{"formula": "hexagonal iron monoantimonide", "sg": "P6_3/mmc", "xc": "LAK", "remark": "not the ground state; doubtful", "average volume per atom [Å³/atom]": 20}
{"formula": "hexagonal Al1 Ba1 Si1", "sg": "P-6m2", "xc": "PBEsol", "average volume per atom [Å³/atom]": 27}
{"formula": "trigonal Al1 B1 P1 Sb1", "sg": "P3m1", "case": "+1.6% [0001] uniaxial strain", "xc": "PBEsol", "average volume per atom [Å³/atom]": 19}
{"formula": "rhombohedral barium fluorosilicate", "sg": "R-3m", "xc": "PBEsol", "average volume per atom [Å³/atom]": 13, "measured": "volume 13.08 Å³/atom (diffraction)"}
{"formula": "tetragonal Al1 Pt2 Ti1", "sg": "P4mm", "xc": "PET-OMAD-S (machine-learned potential)", "average volume per atom [Å³/atom]": 15}
{"formula": "B1 potassium fluoride", "xc": "LAK", "average volume per atom [Å³/atom]": 18, "measured": "volume 19.11 Å³/atom (diffraction)"}
{"formula": "hexagonal Ag2 Ta1 Ti1", "sg": "P-6m2", "xc": "EAM (force field)", "average volume per atom [Å³/atom]": 18}
{"formula": "rhombohedral C2 Hf1 Si1", "sg": "R3m", "case": "ε_biax = -1.2% in the (0001) plane", "xc": "PBEsol", "average volume per atom [Å³/atom]": 13}
{"formula": "Y2ScGaN4", "sg": "R-3m", "xc": "LDA", "average volume per atom [Å³/atom]": 12}
{"formula": "Cu", "sg": "Fm-3m", "case": "-2.4% biaxial strain in the (001) plane", "xc": "r2SCAN", "average volume per atom [Å³/atom]": 11, "measured": "unstrained Cu (Fm-3m): volume 11.81 Å³/atom (diffraction)"}
{"formula": "face-centered cubic lithium metal", "xc": "PBEsol", "average volume per atom [Å³/atom]": 20, "measured": "volume 21.35 Å³/atom (diffraction)"}
{"formula": "L12 Pt3Zn", "sg": "Pm-3m", "xc": "PBEsol", "average volume per atom [Å³/atom]": 15, "measured": "volume 14.75 Å³/atom (diffraction)"}
{"formula": "FeAs2", "sg": "Pnnm", "case": "+3% uniaxial strain along [100]", "xc": "PBEsol", "average volume per atom [Å³/atom]": 15, "measured": "unstrained FeAs2 (Pnnm): volume 15.23 Å³/atom (diffraction)"}
{"formula": "w-boron nitride", "sg": "P6_3mc", "case": "under 5 GPa", "xc": "PBEsol", "average volume per atom [Å³/atom]": 6, "measured": "BN (F-43m) at ambient pressure: volume 5.91 Å³/atom (diffraction)"}
{"formula": "rock salt strontium sulphide", "sg": "Fm-3m", "case": "under 4 GPa", "xc": "PBE", "average volume per atom [Å³/atom]": 26, "measured": "SrS (Fm-3m) at ambient pressure: volume 27.26 Å³/atom (diffraction)"}
{"formula": "cubic zirconium oxysulfide", "xc": "PBEsol", "average volume per atom [Å³/atom]": 15, "measured": "volume 15.40 Å³/atom (diffraction)"}